Simulation summary

Within hybrid DFT (HSE06), Ag2O3 (Fdd2) is found to have a calculated smallest direct gap of 1.913 eV.

Within SevenNet-0 (machine-learned potential), GdAuOSe (P4/nmm, #129) (remark: without LO-TO splitting) is found to have a highest zone-center phonon frequency of 467 cm-1.

Within DFT (r2SCAN), Ru₅Pt₄ (I4/mmm, #139) is found to have a volume of 14 Å³/atom.

Cu₃Bi (I4/mmm, #139) was studied in WC, where its density of states within about 0.2 eV of the Fermi level equals 0.335 states/eV per atom and its mean Fermi velocity equals 8.715 10⁵ m/s.

Within MGGAC, moganite (SiO₂) (C2/c, #15) (uniaxially strained by +1.5% along [100]) is found to have a calculated band gap of 7.1 eV. In experiments on unstrained SiO2 (P3121), the band gap is 8.6 eV (XPS valence edge plus core-level electron energy loss onset).

VPtS₄ (P2/m, #10) (fixed NbPtS₄ cell) was studied in DFT (r2SCAN), where its net magnetic moment equals 0.2 μB/atom.

K₂TaNbO₆ (Cm, #8) was studied in DD-r²SCANH, where its calculated smallest direct gap equals 4.451 eV.

Sc4RuCo (P4/mmm) was studied in DFT (PBEsol), where its density of states within about 0.2 eV of the Fermi level equals 0.710 states/eV per atom, its spin polarisation near the Fermi level equals -1.53 % and its largest spin moment on one atom equals 0.684 μB.

Within DFT (PBEsol), Ni₅Cu (P6̄m2, #187) (biaxially strained by -1.5% in the (0001) plane) is found to have a strain normal to the (0001) plane of 1.021 %.

Pt₆FeIr (P3̄m1, #164) (fixed Rh₆FeIr cell) was studied in DFT (PBEsol), where its density of states within about 0.4 eV of the Fermi level equals 1.220 states/eV per atom, its spin polarisation near the Fermi level equals -9.38 % and its largest spin moment on one atom equals 3.047 μB.

Ca₂TaCo₄Si₃ (P4̄m2, #115) (fixed Ca₂TaIr₄Si₃ cell) was studied in DFT (PBEsol), where its bulk modulus equals 57 GPa.

SrNiSn₂Ge (I4mm, #107) was studied in DFT (PBEsol), where its density of states within about 0.2 eV of the Fermi level equals 0.300 states/eV per atom, its shear modulus (Hill average) equals 35.59 GPa, its Young's modulus (Hill average) equals 91.53 GPa, its elastic constant C11 equals 115.1 GPa, its elastic constant C12 equals 46.63 GPa and its elastic constant C13 equals 49.83 GPa.